Crystal	Space group	System	Theory	Remark	Result	measured
MnFeCo3Ni3	P4mm	+3.6% biaxial strain in the (001) plane	SCAN	-	N(E) within ~0.2 eV of EF 0.642 states/eV per atom; spin polarization near EF -55.35 %; largest local magnetic moment (spin contribution) 3.447 Bohr magnetons	-
carbon dioxide	Fm3̄m	at 4 GPa	DFT (LDA)	-	N(E) within ~0.2 eV of EF 0.559 states/eV per atom; avg. Fermi velocity vF 4.306 10⁵ m/s; ΔH relative to P42/mnm 3289 meV per atom	-
MgLaNi2Ga2	P-3m1	+2.4% biaxial strain in the (0001) plane, other dimensions held	DFT-PBEsol	-	N(E) within ~0.2 eV of EF 0.658 states/eV per atom; strain-induced change in total energy 13.41 meV per atom; mean in-plane stress (negative in compression) 5.159 GPa	-
AlK₂F₆	P3̄m1	-	OFR2	-	N(E) within ~0.2 eV of EF 1.420 states/eV per atom	-
WB2	R-3m	-	DFT-HSE06	-	N(E) within ~0.2 eV of EF 0.241 states/eV per atom	-
Zn₅RuSc	P4/mmm	-	PBEsol+SOC	-	N(E) within ~0.2 eV of EF 0.603 states/eV per atom	-
Cr3Si-type triniobium aluminide	-	at 1.5 GPa	DFT-PBEsol	-	N(E) within ~0.2 eV of EF 1.507 states/eV per atom	-
RbTaBr3	P63/mmc	on the lattice of RbVBr3	DFT-r2SCAN	doubtful: a missing or small moment may come from starting with too little spin, or none	N(E) within ~0.2 eV of EF 1.492 states/eV per atom	-
CaIrPb2	Cmcm	-	DFT-PBEsol	-	N(E) within ~0.2 eV of EF 0.507 states/eV per atom	-
In₄CoRu₃La₂	P4̄m2	-	DFT-r2SCAN	-	N(E) within ~0.2 eV of EF 0.638 states/eV per atom	-
Zr2C	P-3m1	-	DFT (LDA)	-	N(E) within ~0.2 eV of EF 0.704 states/eV per atom; avg. Fermi velocity vF 2.871 10⁵ m/s	-
Bi₂HgHf₆	P6̄2m	-	TM	-	N(E) within ~0.2 eV of EF 0.538 states/eV per atom	-
AlCuRh₂	P2/m	cell parameters taken from Ni₂CuAl	DFT-PBEsol	-	N(E) within ~0.2 eV of EF 0.488 states/eV per atom	-
Cu₄Ag₃	I4/mmm	biaxially strained by -3% in the (001) plane, cell otherwise fixed	BLYP	-	N(E) within ~0.2 eV of EF 0.277 states/eV per atom	-
zinc diphosphide	R3m	+1% equibiaxial strain in (112̄0)	DFT-PBEsol	-	N(E) within ~0.2 eV of EF 0.312 states/eV per atom; avg. Fermi velocity vF 9.810 10⁵ m/s; strain-induced change in total energy 1.356 meV per atom; mean in-plane stress (negative in compression) 1.600 GPa	-
In2AsP	P4/mmm	+0.75% shear strain between [001] and [110]	PBEsol+SOC	-	N(E) within ~0.2 eV of EF 0.583 states/eV per atom	-
PdPt4	C2/m	-	WC	-	N(E) within ~0.2 eV of EF 1.867 states/eV per atom	-
fct PtCo	-	-	DFT (LDA)	-	N(E) within ~0.2 eV of EF 1.131 states/eV per atom; avg. Fermi velocity vF 3.979 10⁵ m/s; spin polarization near EF -50.76 %; largest local magnetic moment (spin contribution) 1.709 Bohr magnetons	ordered moment 1.7 μB (for Co, on a powder)
MoV₂TaO₆	R3	-0.8% equibiaxial strain in (0001)	PBEsol+U	-	N(E) within ~0.2 eV of EF 0.205 states/eV per atom; spin polarization near EF -96.01 %; largest local magnetic moment (spin contribution) 1.833 Bohr magnetons	-
Ag₃CoSc₄	P4/mmm	-	DFT-r2SCAN	-	N(E) within ~0.2 eV of EF 0.670 states/eV per atom; spin polarization near EF 4.58 %; largest local magnetic moment (spin contribution) 1.436 Bohr magnetons	-
V4TaIr5	P4/mmm	on the lattice of V4CrIr5	TM	-	N(E) within ~0.2 eV of EF 0.984 states/eV per atom	-
In₆Co	P4/mmm	under uniaxial strain of -1% in the [100] direction	HISS	-	N(E) within ~0.2 eV of EF 0.451 states/eV per atom; strain-induced change in total energy 0.510 meV per atom; applied uniaxial stress (σ > 0 for tension) -0.698 GPa	-
Ta4Pd	I4/m	-	BEEF-vdW	-	N(E) within ~0.2 eV of EF 0.918 states/eV per atom	-
GaCoFeRu	F4̄3m	-	HISS	-	N(E) within ~0.2 eV of EF 0.500 states/eV per atom; spin polarization near EF -65.77 %; largest local magnetic moment (spin contribution) 3.417 Bohr magnetons	-